CaAuAl (P4/nmm)
functional: HSE06 hybrid DFT
computed bandgap energy: 0.00 eV

Na<sub>2</sub>PdH<sub>6</sub> (Fm-3m)
functional: r2SCAN meta-GGA
remark: without LO-TO splitting
highest-frequency Γ mode without LO–TO splitting: 2006 cm^-1

Ta<sub>3</sub>Li<sub>2</sub> (I4/mmm)
functional: PET-OMat-S (machine-learned potential)
polycrystalline shear modulus in the Voigt-Reuss-Hill approximation: 26.08 GPa
modulus of elasticity (Hill average): 66.68 GPa
elastic tensor component C<sub>11</sub>: 110.3 GPa
elastic tensor component C<sub>12</sub>: 53.30 GPa
elastic tensor component C<sub>13</sub>: 30.97 GPa
elastic tensor component C<sub>33</sub>: 49.60 GPa

cubic rhodium silicide (P2<sub>1</sub>3)
functional: TM
computed bandgap energy: 0.00 eV

BaMgAg<sub>2</sub> (R-3m)
functional: DFT (PBEsol)
incompressibility: 36 GPa

KRuO<sub>3</sub> (P2<sub>1</sub>/m)
functional: optPBE-vdW
electronic density of states near the Fermi level (within about 0.2 eV): 0.605 states/eV per atom
spin polarization ratio near the Fermi energy: 52.76 %
largest local magnetic moment (spin contribution): 0.581 Bohr magnetons

SnSb2Te4 (R-3m), -1.2% biaxial strain in the (0001) plane
functional: BEEF-vdW
volume per atom: 34.4 Å³/atom
experiment: unstrained SnSb2Te4 (R-3m): volume = 31.94 Å³/atom (diffraction)

CuAl2-type diiron boride, at 4 GPa
functional: r2SCAN meta-GGA
remark: without LO-TO splitting
highest-frequency Γ mode without LO–TO splitting: 591 cm^-1

TiSi<sub>2</sub>C<sub>3</sub> (P3m1), at 10 GPa
functional: r2SCAN meta-GGA
min. optical phonon freq. at Γ (imag. as negative): 47.18 cm^-1

Mo<sub>3</sub>Rh (Pm-3n)
functional: DFT (PBEsol)
polycrystalline Poisson's ratio ν (Hill average): 0.336
longitudinal wave velocity of the polycrystalline aggregate: 6.278 km/s
polycrystalline transverse sound velocity: 3.124 km/s
θ<sub>D</sub>^el: 423.4 K

AgHS (Aem2), -0.75% biaxial strain in the (100) plane
functional: DFT-LDA
remark: doubtful: it relaxed to a cell whose proportions differ from the given one's by over 8%
min. optical phonon freq. at Γ (imag. as negative): 52.96 cm^-1

Sc2Te3 (C2/c)
functional: r2SCAN meta-GGA
θ<sub>D</sub>^el: 246.6 K